Simulation summary

With DFT (PBE), we obtain for SnRuSr2O6 (space group C2/m) (+3% strain along the [001] axis, no transverse cell relaxation) a magnetic moment of 0.2 μB/atom.
Calculations on Ag5CuSn2 (space group Pmm2) (+0.5% uniaxial strain along [010]) with PET-OMAD-S (machine-learned potential) yield a volume of 17 Å³/atom.
Calculations on cubic diamond (C) (under 2 GPa) with DFT (PBE) yield a hole mass (harmonic mean over directions) of 0.347 m_e. Measurements on C (diamond, Fd-3m) at ambient pressure find a hole mass of 0.75 m_e (300 K, density-of-states).
Calculations on In3P2As (space group P3m1) with PBEsol+D3(BJ) (remark: doubtful: the gap is so narrow that the bands may be crossed or inverted) yield a calculated band gap of 0.1 eV.
With PET-OMat-S+D3(BJ) (machine-learned potential), we obtain for ordered Cd0.2Hg0.8Te (space group I-4m2) a lowest optical phonon at the zone centre (negative if imaginary) of 20.87 cm⁻¹.
With MACE-MPA-0 (machine-learned potential), we obtain for VNbC (space group P4/nmm) an elastic constant C44 of 122.7 GPa, a Poisson's ratio (Hill average) of 0.275, a longitudinal speed of sound in a polycrystal of 8.200 km/s, a transverse speed of sound in a polycrystal of 4.570 km/s and an elastic Debye temperature of 656.1 K.
Calculations on AlCoAg2 (space group P3m1) (under 2.5 GPa) with DFT (PBEsol) yield a density of states within about 0.2 eV of the Fermi level of 0.627 states/eV per atom, a mean Fermi velocity of 3.978 10⁵ m/s, a spin polarisation near the Fermi level of -35.68 % and a largest spin moment on one atom of 1.094 μB.
With DFT (LDA), we obtain for NiCoFe (space group I4mm) ((100) plane strained biaxially by -2%) a magnetic moment of 1.5 μB/atom. In the lab, unstrained Fe0.3333Co0.3333Ni0.3333 (alloy, Fm-3m) shows a saturation moment per atom of 1.7 μB (5 K, SQUID magnetometry).
Calculations on ZrHfTa2Si2 (space group Amm2) (at 6 GPa) with PET-OMat-S (machine-learned potential) yield a volume of 17 Å³/atom.
Calculations on 1T-TiSe2 (space group P-3m1) (under 4 GPa) with PBE+D3(BJ) (remark: without LO-TO splitting) yield a highest zone-center phonon of 337 cm-1.
With DFT (PBE), we obtain for AlV4Te8 (space group F-43m) (in the unit cell of Nb4AlTe8) a largest spin moment on one atom of 1.712 μB.
Calculations on Mo2Se3Te (space group P3m1) (-0.75% biaxial strain in the (0001) plane) with HSE06@PBE yield a calculated smallest direct gap of 1.773 eV. In the lab, Mo2Se3Te (alloy, P63/mmc) shows an optical gap of 1.42 eV (1 layer, photoluminescence peak).
With DFT (PBEsol), we obtain for L12 Pd3Fe (space group Pm-3m) a volume of 14 Å³/atom.
Calculations on Ga2TeSe (space group R3m) with PBE+D3(BJ) yield a formation energy of -0.4 eV/atom.
Calculations on In2B2AlP5 (space group R3m) with PET-OMat-S (machine-learned potential) yield a volume of 19 Å³/atom.
With DFT (PBE), we obtain for L10 CuAu (space group P4/mmm) a formation energy of -0.1 eV/atom. Measurements on it find a formation enthalpy of -18 kJ/mol, or -0.0932 eV per atom (at 320 K, by liquid tin solution calorimetry).
Calculations on Ge3C (space group P63mc) ((0001) plane strained biaxially by +0.75%) with GFN1-xTB (tight binding) yield a density of states within about 0.2 eV of the Fermi level of 0.124 states/eV per atom, an energy relative to the unstrained cell of 1.122 meV/atom and a mean in-plane stress, positive in tension of 1.263 GPa.
Calculations on Zr3SrPb2O9 (space group P4/mmm) with LAK yield a calculated band gap of 3.2 eV.
With DFT (r2SCAN), we obtain for CuMnF4 (space group Cmmm) (in the unit cell of MnFeF4) a density of states within about 0.2 eV of the Fermi level of 0.334 states/eV per atom, a spin polarisation near the Fermi level of 100 % and a largest spin moment on one atom of 3.878 μB.
Calculations on CoFeLi2O4 (space group P2/m) with hybrid DFT (HSE06) yield a magnetic moment of 0.6 μB/atom.
With r2SCANh, we obtain for SnZnO3 (space group Pnma) a calculated smallest direct gap of 2.556 eV. Experiment gives SnZnO3 (R-3) a band gap of 3.7 eV (powder, optical absorption).
With DFT (PBE), we obtain for HfSi3C4 (space group P3m1) a lowest optical phonon at the zone centre (negative if imaginary) of 55.96 cm⁻¹.
Calculations on WHfN2 (space group P-6m2) ([0001], [11-20] shear strain component = +6.75%) with DFT (PBE) yield a mean distance to the nearest neighbour of 2.161 Å, a shortest distance from Hf to its first shell of neighbours of 2.269 Å and a longest distance from Hf to its first shell of neighbours of 2.455 Å.
With PBE+U, we obtain for V2MnBe2O6 (space group Pnnm) a magnetic moment of 0.8 μB/atom.